Calculated properties

[rigid-ion Morse (force field)] SnGeO₄ (space group Pmn2₁), -2% biaxial strain in the (010) plane: volume = 10.4 Å^3/atom
[DFT-PBE] Ta₇WCN₅ (space group Amm2): volume = 11.9 Å^3/atom
[DFT-PBEsol] LaRu₄P₁₂ (space group Im-3), -0.5% biaxial strain in the (001) plane: volume = 15.2 Å^3/atom
[MACE-MPA-0 (machine-learned potential)] ZrSn2N4 (space group P21/m), at 5 GPa: volume = 15.6 Å^3/atom
[PET-OMat-S (machine-learned potential)] Sc2GaAlO6 (space group Cm), at 5 GPa: volume = 11.0 Å^3/atom
[GFN1-xTB (tight binding)] Ga₂In₃BN₆ (space group Amm2): volume = 12.9 Å^3/atom
[DFT (LDA)] TiSnS₄ (space group P-3m1), +2.4% biaxial strain in the (0001) plane: volume = 20.3 Å^3/atom
[DFT (LDA)] RuPt2NiSi4 (space group Pm): volume = 13.6 Å^3/atom
[DFT-PBE] cubic perovskite CsCdF3 (space group Pm-3m), +1% uniaxial strain along [110]: volume = 18.9 Å^3/atom
[MACE-MPA-0 (machine-learned potential)] iridium (Ir): volume = 14.3 Å^3/atom [experimental value: volume = 14.15 Å³/atom (diffraction)]
[DFT-PBEsol] TiWSn₄ (space group Fdd2), +3% biaxial strain in the (001) plane: volume = 21.6 Å^3/atom
[DFT-PBE] Ca₂ZrTiO₄S₂ (space group I4mm): volume = 16.9 Å^3/atom
[PBE+D3(BJ)] ZrTiS₄ (space group P-3m1), -1.2% biaxial strain in the (0001) plane: volume = 19.6 Å^3/atom
[DFT (LDA)] HfSi₂N₄ (space group I-42d): volume = 10.1 Å^3/atom
[DFT-PBEsol] Sr₂Cu₂SiGe (space group Pmm2), -1% biaxial strain in the (001) plane: volume = 22.2 Å^3/atom
[DFT-PBEsol] In₃AgSn (space group Cm): volume = 23.7 Å^3/atom
[DFT-PBEsol] CoRhAl (space group Pmmm): volume = 15.5 Å^3/atom
[PET-OMAD-S (machine-learned potential)] Sn₃Si₅C₄Ge₄ (space group P3m1), at 10 GPa: volume = 16.0 Å^3/atom
[vdW-DF-cx] WSSe (space group P-6m2), -3% biaxial strain in the (0001) plane: volume = 18.1 Å^3/atom
[PET-OMat-S (machine-learned potential)] PtNi₃Al₄ (space group P4/mmm), -1% biaxial strain in the (100) plane: volume = 12.7 Å^3/atom
[r2SCAN+D3(BJ)] K₂CdF₂Cl₂ (space group P4/mmm): volume = 25.1 Å^3/atom
[PET-OMat-S (machine-learned potential)] CdHgSTe (space group P3m1), +2% biaxial strain in the (0001) plane: volume = 32.3 Å^3/atom
[MACE-MPA-0 (machine-learned potential)] LuPd₂Si₂ (space group I4/mmm): volume = 16.7 Å^3/atom
[Tersoff (force field)] Ge₉Si (space group I-4m2): volume = 22.3 Å^3/atom